## Se8Sn3Ti in C2/m, biaxially strained by -1% in the (100) plane
LDA results
remark: doubtful
electronic density of states near the Fermi level (within about 0.4 eV): 0.246 states/eV per atom

## ZrTi3Si8 in Amm2
r²SCAN results
electronic density of states near the Fermi level (within about 0.4 eV): 0.257 states/eV per atom

## Mn3Co6Ga2Si in I4/mmm
GGA-PBE results
electronic density of states near the Fermi level (within about 0.4 eV): 0.467 states/eV per atom
spin polarization P close to the Fermi level: 73.07 %
maximum site-projected spin moment: 2.734 μ_B

## cubic perovskite strontium ferrate(IV) in Pm-3m, without spin polarization
GGA-PBE results
remark: doubtful
electronic density of states near the Fermi level (within about 0.4 eV): 1.192 states/eV per atom

## Mo3S6Te2V in Pm, uniaxial ε_[100] = +1.6%, ε⊥ = 0
r²SCAN+D3(BJ) results
electronic density of states near the Fermi level (within about 0.4 eV): 0.356 states/eV per atom
E_strain: 2.843 meV/atom
uniaxial stress σ (positive in tension): 2.820 GPa

## MnP2Ru in P-6m2, at 3 gigapascals
GGA-PBEsol results
electronic density of states near the Fermi level (within about 0.4 eV): 0.588 states/eV per atom
maximum site-projected spin moment: 1.210 μ_B

## Mo2N3W in C2/m, -2.4% strain applied along the [001] axis
GGA-PBEsol results
electronic density of states near the Fermi level (within about 0.4 eV): 0.436 states/eV per atom
E_strain: 12.47 meV/atom
uniaxial stress σ (positive in tension): -17.04 GPa

## NbS8W3 in P-6m2
LDA results
electronic density of states near the Fermi level (within about 0.4 eV): 0.188 states/eV per atom

## Si3Ta2Zr3 in P6_3/mcm
r²SCAN results
electronic density of states near the Fermi level (within about 0.4 eV): 0.500 states/eV per atom

## TiNb7N8 in Cmmm
GGA-PBEsol results
electronic density of states near the Fermi level (within about 0.4 eV): 0.449 states/eV per atom

## TaNbN2 in Pm, -1% biaxial strain in the (001) plane
GGA-PBE results
electronic density of states near the Fermi level (within about 0.4 eV): 0.094 states/eV per atom
E_strain: 5.241 meV/atom
avg. in-plane stress (+ = tension): -7.585 GPa

## Co6LiP4 in P-6m2
SCAN results
electronic density of states near the Fermi level (within about 0.4 eV): 0.508 states/eV per atom

## Ga4N3P in P3m1
r²SCAN+rVV10 results
remark: doubtful
electronic density of states near the Fermi level (within about 0.4 eV): 0.277 states/eV per atom

## RhRu5 in Pmm2
r²SCAN+SOC results
electronic density of states near the Fermi level (within about 0.4 eV): 0.881 states/eV per atom

## N3NbTa2 in P-62m
GGA-PBE results
electronic density of states near the Fermi level (within about 0.4 eV): 0.077 states/eV per atom

## N2NbZr in R-3m
optB86b-vdW results
electronic density of states near the Fermi level (within about 0.4 eV): 0.367 states/eV per atom

## HfZr2N3 in P21/m
GGA-PBE results
electronic density of states near the Fermi level (within about 0.4 eV): 0.321 states/eV per atom
energy per atom referenced to the P2/m atomic arrangement: -2.693 meV/atom

## black arsenic
PBE+D3 results
electronic density of states near the Fermi level (within about 0.4 eV): 0.092 states/eV per atom

## N5Ti8 in P-4m2, biaxially strained by +1.5% in the (100) plane
LDA results
electronic density of states near the Fermi level (within about 0.4 eV): 0.569 states/eV per atom

## CsMn2P2 in I4/mmm, spins ferromagnetic
LDA results
electronic density of states near the Fermi level (within about 0.4 eV): 0.651 states/eV per atom
spin polarization P close to the Fermi level: -61.55 %
maximum site-projected spin moment: 1.989 μ_B
experiment: CsMn2P2 (I4/mmm): ordered moment = 2.94 μB (for Mn, at 3.5 K, by neutron diffraction, on a powder)

## lanthanum sesquicarbide (La2C3) in I-43d, -1% strain applied along the [111] axis
GGA-PBE results
remark: doubtful: the cells may differ in a second way, such as a distortion that only some of them made, so their differences needn't come from the stated change
electronic density of states near the Fermi level (within about 0.4 eV): 0.605 states/eV per atom
E_strain: -1.402 meV/atom
uniaxial stress σ (positive in tension): -0.264 GPa

## MnP-type palladium monosilicide in Pnma
GGA-PBE results
electronic density of states near the Fermi level (within about 0.4 eV): 0.263 states/eV per atom

## PtMo3Te8 in Pmm2, -0.75% biaxial strain in the (010) plane
LDA results
electronic density of states near the Fermi level (within about 0.4 eV): 0.378 states/eV per atom

## Al10Ni3Rh2 in P4/mmm, biaxially strained by +3% in the (001) plane
GGA-PBE results
electronic density of states near the Fermi level (within about 0.4 eV): 0.419 states/eV per atom
E_strain: 18.44 meV/atom
avg. in-plane stress (+ = tension): 6.013 GPa